Computed values

Calculations on β-Ca$_3$N$_2$ with G0W0 with the Wannier-Mott model (from r2SCAN) (remark: with the binding by the Wannier-Mott model) yield a theoretical optical gap E$_{opt}$ from G_0W_0 plus the Bethe-Salpeter equation of 1.77 eV and a lowest direct exciton energy (G0W0+BSE) of 1.84 eV. When Ca3N2 (α, anti-bixbyite, Ia-3) is measured, the band gap is 1.55 eV.

With G0W0 with the Wannier-Mott model (from r2SCAN), we obtain for wurtzite-stannite Li$_2$CdGeS$_4$ (remark: with the binding by the Wannier-Mott model) a theoretical optical gap E$_{opt}$ from G_0W_0 plus the Bethe-Salpeter equation of 3.94 eV and a lowest direct exciton energy (G0W0+BSE) of 3.94 eV. Experimentally, Li2CdGeS4 (Pmn21) has a band gap of 3.1 eV (powder, diffuse reflectance).

Calculations on B4 MgSe with G0W0 with the Wannier-Mott model (from r2SCAN) (remark: with the binding by the Wannier-Mott model) yield a theoretical optical gap E$_{opt}$ from G_0W_0 plus the Bethe-Salpeter equation of 4.47 eV and a lowest direct exciton energy (G0W0+BSE) of 4.47 eV. As measured, MgSe (zincblende, F-43m) has a band gap of 4.0 eV.

Calculations on Mg$_3$ZnSe$_4$ (P$\bar{4}$3m) with G0W0 with the Wannier-Mott model (from r2SCAN) (remark: with the binding by the Wannier-Mott model) yield a theoretical optical gap E$_{opt}$ from G_0W_0 plus the Bethe-Salpeter equation of 3.92 eV and a lowest direct exciton energy (G0W0+BSE) of 3.92 eV.

Calculations on Sr$_2$LaSbO$_6$ (P2$_1$/c) with G0W0 with the Bethe-Salpeter equation (from r2SCAN) (remark: estimated for the indirect exciton, with the direct one at 5.64 eV) yield a theoretical optical gap E$_{opt}$ from G_0W_0 plus the Bethe-Salpeter equation of 5.46 eV.

Calculations on monoclinic Li$_2$SnO$_3$ (C2/c) with G0W0 with the Bethe-Salpeter equation (from r2SCAN) (remark: estimated for the indirect exciton, with the direct one at 5.62 eV) yield a theoretical optical gap E$_{opt}$ from G_0W_0 plus the Bethe-Salpeter equation of 5.50 eV.